At the r2SCAN level, GaNd6Y (P4/mmm) shows a shear modulus of 22 GPa and an elastic modulus (E) of 56 GPa.
According to r2SCAN, C2In2Nb3Zr (P3m1) has a shear modulus of 99 GPa and an elastic modulus (E) of 247 GPa.
At the r²SCAN+rVV10 level, Cl2O5Sb4 (P2_1/c) shows a shear modulus of 18 GPa and an elastic modulus (E) of 48 GPa.
At the r2SCAN level, Ge2Pb2Tm5 (Cmce) shows a shear modulus of 36 GPa and an elastic modulus (E) of 92 GPa.
At the r2SCAN level, Mn3Te (P-1) shows a shear modulus of 19 GPa and an elastic modulus (E) of 51 GPa.
According to r2SCAN, CuLi2S2Se2V (Cmm2) has a shear modulus of 9 GPa and an elastic modulus (E) of 24 GPa.
At the r²SCAN+U level, CrGaO6Te (P4_2nm) shows a shear modulus of 117 GPa and an elastic modulus (E) of 297 GPa.
According to r2SCAN, Fe3MnSi4 (R3) has a shear modulus of 115 GPa and an elastic modulus (E) of 292 GPa.
At the r²SCAN+rVV10 level, BeCu3Te4 (I-42m) shows a shear modulus of 14 GPa and an elastic modulus (E) of 39 GPa.
According to r2SCAN, SrCa6Pd3O12 (C2) has a shear modulus of 58 GPa and an elastic modulus (E) of 148 GPa.
According to r²SCAN+rVV10, ordered Cd0.75Zn0.25S (Pmn2_1) has a shear modulus of 19 GPa and an elastic modulus (E) of 53 GPa.
At the r2SCAN level, N8Sc5Ti3 (R-3m) shows a shear modulus of 189 GPa and an elastic modulus (E) of 450 GPa.
According to r2SCAN, B1 NZr has a shear modulus of 158 GPa and an elastic modulus (E) of 396 GPa. In experiments on it, the shear modulus is 159 GPa (NaCl type) and the Young's modulus is 510 GPa (fcc).
According to r2SCAN, Al4O12Si3 (I-42d) has a shear modulus of 123 GPa and an elastic modulus (E) of 310 GPa.
According to r²SCAN+rVV10, CsNaP2Pd (Cmcm) has a shear modulus of 19 GPa and an elastic modulus (E) of 48 GPa.
At the r2SCAN level, GaN (Fm-3c) shows a shear modulus of 59 GPa and an elastic modulus (E) of 154 GPa. In experiments on GaN (P63mc), the shear modulus is 123 GPa (isotropic average of measured elastic constants) and the Young's modulus is 294 GPa.
At the r2SCAN level, Co6GaNi9 (P-6m2) shows a shear modulus of 82 GPa and an elastic modulus (E) of 218 GPa.
At the r2SCAN level, ScHfIrPtSb2 (R3m) shows a shear modulus of 69 GPa and an elastic modulus (E) of 178 GPa.
At the r2SCAN level, AuO5Pd4 (P4_2/m) shows a shear modulus of 30 GPa and an elastic modulus (E) of 84 GPa.
At the r²SCAN+rVV10 level, ordered In0.25Ga0.25Al0.5Sb (I-4) shows a shear modulus of 30 GPa and an elastic modulus (E) of 76 GPa.
According to r2SCAN, B2C2Hf3 (R-3m) has a shear modulus of 211 GPa and an elastic modulus (E) of 492 GPa.
According to r2SCAN, C3Si (P4_2/nmc) has a shear modulus of 52 GPa and an elastic modulus (E) of 139 GPa.
At the r²SCAN+rVV10 level, CuIrLiRhSn2Zr2 (R3m) shows a shear modulus of 50 GPa and an elastic modulus (E) of 135 GPa.
According to r2SCAN, full-Heusler AlFe2Ta has a shear modulus of 162 GPa and an elastic modulus (E) of 397 GPa.